manganese arsenide (MnAs) (P6_3/mmc); PBEsol; density of electronic states g(E) within roughly 0.2 eV on either side of the Fermi level: 0.704 states/eV per atom; avg. Fermi velocity v_F: 3.393 10⁵ m/s; degree of spin polarisation around E_F: -15.19 %; maximum atom-resolved spin moment: 2.502 μB; vs measured: ordered moment = 3.4 μB (NiAs type, for Mn)
rhombohedral barium bismuthate (R-3); LDA (remark: doubtful: it includes the strain energy of another functional's geometry); ΔH_f: -2.20 eV per atom
InGaAlN3 (P3m1), -2.25% biaxial strain in the (0001) plane; PBE; strain-induced change in total energy: 14.53 meV/atom; mean in-plane stress σ_∥ (positive = tensile): -8.250 GPa
Zr7C3N4 (C2/m), +0.8% biaxial strain in the (001) plane; MACE-MPA-0 (machine-learned potential); atomic volume: 12.7 Å3/atom
NbWCO (Pmma); PBE; density of electronic states g(E) within roughly 0.2 eV on either side of the Fermi level: 0.516 states/eV per atom
ScIn3N4 (Pm-3m); LDA (remark: without LO-TO splitting); ω_max(Γ): 502 cm⁻¹
zinc sulfate (ZnSO4) (F-43m), at 6 GPa; PET-OMat-S (machine-learned potential); atomic volume: 18.8 Å3/atom; vs measured: ZnSO4 (Pnma) at ambient pressure: volume = 11.48 Å³/atom (diffraction)
FePt2Co (R-3m); PET-OMat-S (machine-learned potential); c44: 74.71 GPa; ν_H: 0.284; polycrystalline longitudinal sound velocity: 4.471 km s⁻¹; transverse elastic wave velocity in the polycrystal: 2.455 km s⁻¹; Θ_D (elastic): 339.5 K
Sr2SO5 (C2/m); SCAN; CBM effective mass: 0.52 m0
V2CdB2O7 (R-3c); PBE+U; atomic volume: 14.8 Å3/atom
aluminum sulfide (Al2S3) (C2/m); HSE06@PBE; calculated bandgap: 2.66 eV; vs measured: Al2S3 (P61): band gap = 4.1 eV
MoCrO6 (P4mm); LDA (remark: doubtful: it relaxed to a cell whose proportions differ from the given one's by over 8%); ΔH_f: -1.98 eV per atom
ordered KTa0.5Nb0.5O3 (Pm), +3% uniaxial strain along [001]; PBEsol; calculated bandgap: 1.77 eV; vs measured: unstrained KTa0.5Nb0.5O3 (alloy): band gap = 3.6 eV
Sc3YLa2O9 (P4/mmm); PBE0+D3(BJ); calculated E_g^dir: 4.823 eV
ordered Cd0.2Hg0.2Zn0.6Te (Cm), +3% uniaxial strain along [001]; PBEsol; m_h* (harmonic average over directions): 0.112 m0; strain-induced change in total energy: 2.898 meV/atom; uniaxial tensile stress (negative in compression): 1.079 GPa
aluminum nitride (AlN) (P-6m2), at 3 GPa; PBEsol (remark: doubtful: the gap is so narrow that the bands may be crossed or inverted); calculated E_g^dir: 1.515 eV; vs measured: AlN (F-43m): smallest direct gap = 5.93 eV (film, spectroscopic ellipsometry)
ordered Cd0.75Zn0.25Se0.25Te0.75 (R3m), at 1.5 GPa; Stillinger-Weber (force field); atomic volume: 30.0 Å3/atom
LiBaLuTeO6 (F-43m); LDA+U; calculated E_g^dir: 3.304 eV
NbMoSe4 (P-6m2), +1.5% biaxial strain in the (0001) plane; r²SCAN+rVV10; density of electronic states g(E) within roughly 0.2 eV on either side of the Fermi level: 0.458 states/eV per atom
Al3Ni2Tb (P6/mmm); PBE; ΔH_f: -0.66 eV per atom
Ge2BiSbTe5 (R3m); optB88-vdW (remark: without LO-TO splitting); ω_max(Γ): 175 cm⁻¹
cubic germanium telluride; LDA (remark: doubtful: the gap is so narrow that the bands may be crossed or inverted); calculated E_g^dir: 0.057 eV
ordered PtPdGe0.5Si1.5 (Pm); SevenNet-l3i5 (machine-learned potential); atomic volume: 15.7 Å3/atom
NaCl-type cesium chloride, at 3 GPa; PET-MAD-S 1.6+D3(BJ) (machine-learned potential) (remark: without LO-TO splitting); ω_max(Γ): 145 cm⁻¹; vs measured: CsCl (Pm-3m): highest zone-centre phonon = 101 cm⁻¹ (film, far-infrared transmission)